Calculations on NbW2MoSe8 (Imm2) (at 3 GPa) with PBE+D3(BJ) yield a mean atomic volume of 19.1 Å³ per atom.

With SevenNet-0 (machine-learned potential), we obtain for Cd4Hg4S7Se (Pm, No. 6) (under biaxial strain of +1% in the (001) plane) an E(ε) − E(0) of 1.056 meV per atom and an average of the two in-plane principal stresses (tension taken as positive) of 0.627 GPa.

Calculations on Ag6AsPS6 (R3, No. 146) (ε_[0001] = +2.4%, uniaxial) with PBEsol yield a calculated lowest direct bandgap of 1.472 eV.

Calculations on In8P3As5 (Pm, No. 6) (Pm site ordering, fraction of unlike pairs = 54%) with HSE06 yield a calculated band gap Eg of 0.74 eV.

Calculations on Au2Ag3Zn3 (P4mm, No. 99) with LDA yield a mean atomic volume of 15.0 Å³ per atom.

With PBE, we obtain for FeAg (P4/mmm, No. 123) (in the unit cell of FePt) an elastic stiffness constant C12 of 102.9 GPa, an elastic stiffness constant C13 of 153.0 GPa, an elastic stiffness constant C33 of 216.6 GPa, an elastic stiffness constant C44 of 99.28 GPa and a maximum local spin moment of 2.786 Bohr magnetons.

Calculations on AuNi3 (R-3m, No. 166) with PET-OMat-S (machine-learned potential) yield a formation energy of 0.17 eV per atom.

Calculations on GeSi3C3Sn (Cm) with PBEsol yield a formation energy of 0.45 eV per atom.

With RPBE, we obtain for TlLiI2 (P4/mmm, No. 123) a calculated band gap Eg of 2.17 eV.

Calculations on TaMoC2 (R-3m, No. 166) with LDA yield a DOS within ~0.2 eV of EF of 0.425 states/eV per atom and an average Fermi velocity of 5.984 10⁵ m/s.

Calculations on InGaO3 (Cm, No. 8) (ε_[010] = -2%, uniaxial) with PBEsol yield a longest center-to-vertex distance in the Ga coordination polyhedron of 2.110 angstrom and a mean ε_trans of 0.530 %.

Calculations on CrMnPAs (P3m1, No. 156) with PBE yield a DOS within ~0.2 eV of EF of 0.772 states/eV per atom, an average Fermi velocity of 3.034 10⁵ m/s, a near-EF spin polarization of 6.35 % and a maximum local spin moment of 2.058 Bohr magnetons.

With PET-MAD-S 1.6 (machine-learned potential), we obtain for hexagonal MoP (under biaxial strain of -1.6% in the (0001) plane) a lowest zone-centre optic mode frequency (negative when imaginary) of 346.9 cm-1.

When ZrN (Fm-3m) is measured, the volume is 11.99 Å³/atom (diffraction). With LDA, we obtain for ZrN (P6_3/mmc, No. 194) a mean atomic volume of 11.5 Å³ per atom.

Calculations on Cd4SeTe3 (R-3m, No. 166) with PBE (remark: doubtful) yield a DOS within ~0.2 eV of EF of 0.371 states/eV per atom.

With PBEsol, we obtain for Sr2SnTiO6 (Pmm2, No. 25) a ρ_calc of 5.748 g/cm³, an average nearest-neighbor distance ⟨dNN⟩ of 2.097 angstrom, a lattice parameter along the a axis of 3.983 angstrom, a cell parameter along the b axis of 7.929 angstrom and a c-axis lattice parameter of 4.005 angstrom.